DFT results

Mo2SSe2Te (P3m1), +0.8% biaxial strain in the (0001) plane by PBE0@PBE => calculated band gap 1.51 eV
Ag3Sb (P-6m2, #187), (0001)-plane biaxial strain: +1% by DFT-PBE => calculated band gap 0.00 eV [measured: unstrained Ag3Sb (phase not stated): band gap = 0 eV (metallic, no gap)]
Ba2BiTaO6 (Amm2, #38), relaxed from the Cm phase by DFT (LDA) => calculated band gap 0.53 eV [measured: Ba2BiTaO6 (R-3): band gap = 3.2 eV (film, 40 nm, optical absorption)]
B3 ZnO by hybrid DFT (HSE06) => calculated band gap 2.37 eV [measured: band gap = 3.27 eV (zinc blende)]
SnTe, 2D form, uniaxially strained in-plane by +0.75%, normal to a shortest lattice vector by HSE06@PBE (remark: doubtful: the k-points may have missed a band edge, or a crossing of bands) => calculated band gap 0.82 eV
InGa3N4 (P3m1), +0.5% biaxial strain in the (0001) plane by GW (G0W0@PBE) => calculated band gap 1.23 eV [measured: In0.25Ga0.75N (alloy, wurtzite, P63mc): band gap = 2.71 eV (film, spectroscopic ellipsometry)]
ZrVSiGe (Pmm2, #25), (001)-plane biaxial strain: +1.2% by DFT-PBEsol => calculated band gap 0.00 eV
Mo2S3Se, 2D form by DFT (LDA) => calculated band gap 1.77 eV
BaSrHfZrO6 (Pmmm, #47) by DFT (LDA) => calculated band gap 3.31 eV
GeBi3SbSe7 (P3m1, #156) by DFT-PBE => calculated band gap 0.21 eV
zincblende BaS by HSE03 => calculated band gap 3.49 eV [measured: BaS (Fm-3m): band gap = 3.81 eV (an indirect gap, at an unstated temperature)]
CuMnP (P-62m, #189) by DFT-PBEsol => calculated band gap 0.00 eV
MgCdSn2O6 (R3, #146) by HSEsol => calculated band gap 3.05 eV
AgHgIn6 (P-6m2, #187) by revPBE => calculated band gap 0.00 eV
Sn2Si3Ge5 (C2), -1% uniaxial strain along [100] by GLLB-SC => calculated band gap 0.67 eV
ZrTiO4 (I-4m2, #119), +2.4% uniaxial strain parallel to [110] by HSEsol => calculated band gap 3.65 eV [measured: unstrained ZrTiO4 (alloy, Pbcn): band gap = 3.65 eV (diffuse reflectance at room temperature)]
C15b ZrCu5 by r2SCAN+rVV10 => calculated band gap 0.00 eV
wurtzite LiF, (0001)-plane biaxial strain: -1% by DFT-PBEsol => calculated band gap 7.68 eV [measured: unstrained LiF (Fm-3m): band gap = 13.6 eV (direct)]
trigonal Te (P3121), +2% biaxial strain in the (0001) plane by PBE+D4 (remark: doubtful: the gap is so narrow that the bands may be crossed or inverted) => calculated band gap 0.13 eV [measured: Te (P3121): band gap = 0.34 eV (at 10 K, by optical absorption, on a single crystal)]
CdMg3S2Se2 (P3m1, #156), pressure: 8 GPa by GLLB-SC => calculated band gap 3.54 eV
LiBiO3 (R-3c, #167) by DFT-PBE => calculated band gap 0.75 eV [measured: LiBiO3 (Pccn): optical gap = 1.63 eV (diffuse reflectance)]
CaCdF4 (R-3m, #166), (10-10)-plane biaxial strain: +2.25% by DFT-PBE => calculated band gap 4.10 eV
cubic perovskite PbSnO3 (Pm-3m), at 4 GPa, started as Pm-3m by MS2 => calculated band gap 2.31 eV [measured: PbSnO3 (Fd-3m) at ambient pressure: band gap = 2.8 eV (powder, UV-vis diffuse reflectance)]
w-BN, uniaxial [0001] strain of +1.5%, laterally clamped by HSE06@PBE => calculated band gap 6.56 eV [measured: unstrained BN (hexagonal, P63/mmc): band gap = 5.9 eV]